DFT results

Crystal	Symmetry	Case	experimental value	Theory	Remark	Result
In4PBiSb2	Amm2	-	-	AM05	-	formation energy per atom -0.05 eV atom⁻¹
InAl2P2As	I-4m2	-1.2% uniaxial strain along [110]	-	DFT (PBEsol)	-	lowest zone-center optical phonon frequency (negative if imaginary) 76.88 1/cm; average κL at room temperature 25.12 W/m-K; phonon thermal conductivity perpendicular to the c-axis at room temperature 28.71 W/m-K; isotropic average of the lattice thermal conductivity tensor at room temperature in the absence of isotopic disorder 25.19 W/m-K
TaNbW2Mo8	P-1	+1.2% biaxial strain in the (100) plane	-	DFT (PBEsol)	-	average volume per atom 15.9 Å³ per atom
rutile HfO2	P42/mnm	-	HfO2 (phase not stated): band gap = 6.0 eV (gate dielectric)	WC	-	computed energy band gap 3.92 eV
La5NaS8	I-4	-	-	DFT (r2SCAN)	-	mass per unit volume 4.821 g/cm3; average nearest-neighbor distance ⟨dNN⟩ 2.906 angstrom; lattice parameter a 8.757 angstrom; cell length c 8.750 angstrom; average Na-site bond length (4 nearest neighbors) 2.952 angstrom
CdAs2PbO6	R3	-	-	DFT (LDA)	-	electron effective mass m* 2.17 m0
rhombohedral sulfur	-	at 2 GPa	S (R-3) at ambient pressure: highest zone-centre phonon = 471 cm⁻¹ (183 K, Raman)	vdW-DF3-opt1	without LO-TO splitting	highest optical phonon frequency at Γ 431 1/cm
Cu2HgPbS4	I-42m	-	-	r2SCAN+SOC	-	average volume per atom 22.1 Å³ per atom
LaSnSbS6	P312	-	-	DFT (r2SCAN)	without LO-TO splitting	highest optical phonon frequency at Γ 341 1/cm
ordered GaP0.8Sb0.2	Cm	on the lattice of Ga5As4Sb	-	DFT (r2SCAN)	-	average nearest-neighbor distance ⟨dNN⟩ 2.454 angstrom; average P-site bond length (4 nearest neighbors) 2.456 angstrom
indium tantalate	Cmmm	-1% uniaxial strain along [100]	-	DFT (LDA)	-	energy relative to the unstrained structure 1.897 meV per atom; longitudinal stress in uniaxial tension (+) or compression (−) -4.540 GPa
Sr3Ti2ZrO9	P-3m1	+1.2% biaxial strain in the (0001) plane	-	rigid-ion Morse (force field)	-	energy relative to the unstrained structure 3.809 meV per atom; half-trace of the in-plane stress tensor (compression negative) 3.906 GPa
ZnAl2SeS3	Cm	-	-	DFT (PBEsol)	-	average volume per atom 21.0 Å³ per atom
Mn3FeAl4	P4/mmm	+3% biaxial strain in the (110) plane	-	DFT (PBEsol)	without LO-TO splitting	highest optical phonon frequency at Γ 368 1/cm
AlRhPdZn	F-43m	-	-	PET-OMAD-S (machine-learned potential)	-	lowest zone-center optical phonon frequency (negative if imaginary) 164.8 1/cm
Ti2Se	P6_3/mmc	-3.6% biaxial strain in the (0001) plane	-	DFT (r2SCAN)	without LO-TO splitting	highest optical phonon frequency at Γ 341 1/cm
CaTiAu2Ge	I-4m2	-	-	DFT (r2SCAN)	-	formation energy per atom -0.54 eV atom⁻¹
α-cadmium indium selenide	-	-	smallest direct gap = 1.72 eV (pseudocubic, 300 K, optical)	DD-r2SCANH	-	computed direct band gap 2.101 eV
Sr2GaSi3	Pmm2	-	-	DFT (PBEsol)	without LO-TO splitting	highest optical phonon frequency at Γ 425 1/cm
Cd3Zn3S5Se	P3m1	-	-	r2SCAN+D3(BJ)	-	average ε∞ 5.636; directionally averaged long-wavelength refractive index 2.374
CsH2N	Cm	-1% biaxial strain in the (100) plane	-	DFT (r2SCAN)	-	lowest zone-center optical phonon frequency (negative if imaginary) 77.52 1/cm; average ε∞ 2.684; directionally averaged long-wavelength refractive index 1.638
Sr4GeS5	I4	-	-	HSE12s	-	average volume per atom 26.4 Å³ per atom
In2S2Te	I4_1md	-	-	AK13	-	electron effective mass m* 0.59 m0
CsMg4PAs2	P4/mmm	-2% biaxial strain in the (100) plane	-	hybrid DFT (HSE06)	-	lowest zone-center optical phonon frequency (negative if imaginary) 45.63 1/cm